Simulation summary

According to r²SCAN, L10 TiGa has a formation energy of -0.5 eV/atom. According to r²SCAN, L11 CoPt has a formation energy of 0.0 eV/atom. As measured, CoPt (P4/mmm) has a formation enthalpy of -26.8 kJ/mol (ordered). According to PBEsol, L21 Ni₂HfAl has a formation energy of -0.6 eV/atom. When Ni2HfAl (Fm-3m) is measured, the formation enthalpy is -232.8 kJ/mol, or -0.6032 eV/atom (high-temperature direct synthesis calorimetry). At the r²SCAN+rVV10 level, Ca₂SbBr [R-3m, No. 166] shows a formation energy of -1.6 eV/atom.